DFT results

PbFCl-type lanthanum oxide chloride (at the r2SCAN geometry) was studied in B3LYP, where its theoretical band gap equals 6.09 eV.
trigonal trimagnesium dibismuthide was studied in BLYP, where its theoretical band gap equals 0.00 eV. When Mg3Bi2 (amorphous) is measured, the optical gap is 0.26 eV (film, 85 K, as deposited, unannealed, optical absorption).
Within r2SCANh, Rb2TeI6 in Fm-3m is found to have a theoretical band gap of 1.94 eV. Experimentally, Rb2TeI6 (P4/mnc) has an optical gap of 1.43 eV (optical).
CdCl2-type NiI2 in R-3m (on the r2SCAN+U+rVV10 structure) was studied in G0W0 from r2SCAN (remark: by VASP), where its theoretical band gap equals 2.17 eV. When it is measured, the optical gap is 1.25 eV.